Calculated properties

## SiGe3C2O4 [C2]
optB88-vdW results
electron effective mass m*: 0.37 m_e

## In3GaN4 [P3m1]
LDA results
average volume per atom: 14 Å³ per atom

## InGa2N3 [Cm], (0 1 0) slab, film thickness 5.0 Å
PBE+D3(BJ) results
calculated band gap: 0.7 eV

## Cd2ZnTe3 [P3m1], (11-20) slab, film thickness 6.8 Å
AM05 results
ionization potential: 5.3 eV

## WMo3S5Se3 [Pm]
rev-vdW-DF2 results
average volume per atom: 19 Å³ per atom

## GaTe, sheet
HSE results
calculated widest band gap in the vicinity of the Fermi level: 2.128 eV
calculated E_LUMO − E_HOMO: 2.128 eV

## HfTiGe2Si2 [F222], (1 1 0) slab, film thickness 8.7 Å
GGA-PBE results
surface energy per unit area: 1.8 J m-2

## K2AgVS4 [Fddd]
SevenNet-l3i5 (machine-learned potential) results
average volume per atom: 27 Å³ per atom
experimental value: volume 26.18 Å³/atom (diffraction)

## Ge2BiSbSe5 [Cm]
PBE+rVV10L results
remark: doubtful: the gap is so narrow that the bands may be inverted
electron effective mass m*: 0.22 m_e

## gamma-InSe [R3m]
PBE+D3 results
calculated min. direct gap: 0.279 eV
experimental value: smallest direct gap 1.35 eV (rhombohedral)

## fct FePt, (1 1 0) slab, film thickness 7.6 Å
GGA-PBEsol results
D(E) averaged from about 0.2 eV below to about 0.2 eV above EF: 1.111 states/eV per atom
maximum local spin moment: 3.064 Bohr magnetons

## Ba2CaPbO [P4/mmm]
SevenNet-l3i5 (machine-learned potential) results
average volume per atom: 32 Å³ per atom

## Sb4Se3Te3, Bi substituting for Se (site 3 of 3) in a sheet, 1 in 6
r²SCAN results
remark: doubtful
net spin magnetisation per cell: 1 Bohr magnetons
maximum local spin moment: 0.116 Bohr magnetons

## CoFe [Cmmm], (0 1 0) slab, film thickness 11.9 Å
GGA-PBEsol results
D(E) averaged from about 0.2 eV below to about 0.2 eV above EF: 0.970 states/eV per atom
spin polarization around the Fermi energy: -64.93 %
maximum local spin moment: 2.779 Bohr magnetons

## SrHfRu2Si2 [P4mm], neutral Hf vacancy, 24-atom cell
GGA-PBE results
average outward displacement of the defect's nearest neighbors: -0.014 Å
maximum atomic displacement in the host lattice: 0.121 Å

## antifluorite Li2Se
BLYP results
calculated widest band gap in the vicinity of the Fermi level: 3.511 eV
calculated E_LUMO − E_HOMO: 3.511 eV

## VNbO4 [Pmn21]
LDA results
total magnetic moment per atom: 0.3 μ_B/atom

## rock-salt LaSb [Fm-3m], (0 0 1) slab, film thickness 9.8 Å
GGA-PBE results
mean nearest-neighbour (NN) spacing: 3.226 Å
z_max − z_min of the slab's atomic positions: 6.604 Å
shortest interatomic distance: 3.176 Å

## MgYAg [P-62m], (10-10) slab, film thickness 13.1 Å
optB88-vdW results
E_vac − EF: 2.7 eV

## TaNb5C2N4 [P1], neutral vacancy on the nitrogen sublattice (site 3 of 4), 24-atom supercell, referenced to the pure elements
MACE-MPA-0 (machine-learned potential) results
E_form: 1.9 eV

## LaSO [Cmce], (1 1 0) slab, film thickness 8.1 Å
r²SCAN results
ionization potential: 3.9 eV

## BaAg2TiS4 [I222], neutral vacancy on the barium sublattice, 32-atom supercell, referenced to the pure elements
PET-OMat-S (machine-learned potential) results
E_form: 5.8 eV

## beta-LiPb [Pm-3m], (110) surface, 9.9 Å film
GGA-PBEsol results
D(E) averaged from about 0.2 eV below to about 0.2 eV above EF: 0.495 states/eV per atom

## SiGe [P1]
AM05 results
remark: doubtful: it includes the strain energy of another functional's geometry
formation energy per atom: 0.1 eV/atom

## Si5CGe4 [I-4m2]
PET-OMAD-S (machine-learned potential) results
incompressibility: 92 GPa

## Ga4Se3S [P3m1]
r2SCAN+D3(BJ) results
calculated widest band gap in the vicinity of the Fermi level: 1.413 eV
calculated E_LUMO − E_HOMO: 1.413 eV

## Hf3ZrO8 [P-4m2]
r²SCAN results
calculated widest band gap in the vicinity of the Fermi level: 4.943 eV
calculated E_LUMO − E_HOMO: 4.943 eV

## SnGe7 [P3m1], neutral vacancy on the germanium sublattice (site 4 of 7), 32-atom supercell, Sn-rich conditions
GGA-PBEsol results
E_form: 2.2 eV

## Sc2Ge2S5 [P-3m1]
GLLB-SC results
directionally averaged hole effective mass (harmonic mean): 0.443 m_e

## rutile SnO2 [P42/mnm], (100) surface, 7.2 Å film
HSE06@PBE results
calculated band gap: 3.0 eV
experimental value: SnO2 (P42/mnm): band gap 3.5 eV (n-type electrode)

## Pt5NiSi3 [Amm2]
GGA-PBEsol results
D(E) averaged from about 0.2 eV below to about 0.2 eV above EF: 0.219 states/eV per atom
G_Hill: 46.95 GPa
Hill Young's modulus EH: 131.9 GPa
VRH Poisson's ratio: 0.405
vL (polycrystal): 4.459 km/s
polycrystalline transverse sound velocity: 1.781 km/s

## Mg4Zn3O7 [C2/m], (0 0 1) slab, film thickness 13.4 Å
r2SCAN+D3(BJ)-ATM results
ionization potential: 5.5 eV